compound	symmetry	case	method	result	measured
SrGa5Sb3	P-43m	-	r2SCAN+rVV10	formation enthalpy -0.21 eV/atom	-
NaAuHfO3	C2/m, monoclinic	-	r²SCAN	formation enthalpy -2.36 eV/atom	-
Ta2SbO7	P1	-	r2SCAN+rVV10	atomic volume 12.2 Å³/atom	-
spinel Co3Se4	-	double counting: fixed, bands: r2scan, kelvin: 600	r2SCAN+DMFT at 600 K with a fixed double counting, paramagnetic	calculated paramagnetic-phase band gap from dynamical mean-field theory 0.0 eV; largest long-time local moment (z component, paramagnetic DMFT) 1.60 Bohr magnetons; largest instantaneous local magnetic moment along one axis from DMFT 1.94 Bohr magnetons	-
BaMn2SbP	I4mm, tetragonal	-	HSE06	calculated energy gap 0.82 eV	-
LaCmAu2	P63/mmc, hexagonal	-	r²SCAN	formation enthalpy -0.73 eV/atom	-
GeMoO4	C2/m, monoclinic	-	r²SCAN	K_0 257 GPa	-
Cu2GeO4	I41/a, tetragonal	-	r2SCAN+U	maximum on-site magnetic moment 0.69 Bohr magnetons; magnetization 0.00 T; energy advantage of parallel spin alignment over the best alternative arrangement -29 meV per magnetic atom	Cu2GeO4 (I41/amd): ordered moment = 0.89 μB (for Cu, 2 K, neutron powder diffraction)
Tl5Te2Cl	I4/mcm, tetragonal	-	G0W0@HSE06 with spin-orbit coupling	signed inversion gap at the G0W0 level (negative when bands are inverted) 0.79 eV; classification margin from one-shot GW 0.79 eV; lasting inversion energy from one-shot GW 0.79 eV	-
YGa3Ge	R3m, rhombohedral	ISPIN = 1	r²SCAN	formation enthalpy -0.36 eV/atom	-
LaMoS3	Pnma, orthorhombic	-	r2SCAN+rVV10	maximum on-site magnetic moment 1.05 Bohr magnetons; magnetization 0.00 T; energy advantage of parallel spin alignment over the best alternative arrangement -132.4 meV per magnetic atom	-
Li2Sc3AsS4	R-3m, rhombohedral	-	r²SCAN	D_calc 3.12 g/cm^3; energy relative to competing phases 40 meV/atom; cohesive energy (E_coh) 4.89 eV/atom	-
AgCuAl2S4	I-4, tetragonal	-	AFQMC on cohesion (with the RPA's size correction)	cohesive energy from auxiliary-field quantum Monte Carlo 4.20 eV/atom; fraction of the cohesive energy due to electron correlation 38 %	-
Hg2MnF6	C2/c, monoclinic	-	r2SCAN+U+rVV10	formation enthalpy -2.06 eV/atom	-
PbHfSe3	Pnma, orthorhombic	-	r2SCAN+rVV10	calculated energy gap 1.17 eV	-
MoMn5C2	Cmmm	double counting: fixed, bands: pbesol, kelvin: 600	PBEsol+DMFT at 600 K with a fixed double counting, paramagnetic	calculated paramagnetic-phase band gap from dynamical mean-field theory 0.0 eV; largest long-time local moment (z component, paramagnetic DMFT) 2.09 Bohr magnetons; largest instantaneous local magnetic moment along one axis from DMFT 2.78 Bohr magnetons	-